DFT results

Within r2SCAN meta-GGA, ScCa$_{2}$S$_{3}$ (P$\bar{3}$m1) is found to have an atomic volume of 20.9 A^3/atom.

MgLa$_{2}$GeO$_{6}$ (R3) was studied in r2SCAN+U, where its atomic volume equals 11.8 A^3/atom.

Within r2SCAN+rVV10, CoO(OH) (R3m) is found to have an atomic volume of 7.6 A^3/atom. In experiments on CoO(OH) (P63/mmc), the volume is 7.77 Å³/atom (diffraction).

Within r2SCAN meta-GGA, CdTi$_{3}$B$_{4}$ (P$\bar{6}$m2) is found to have an atomic volume of 11.2 A^3/atom.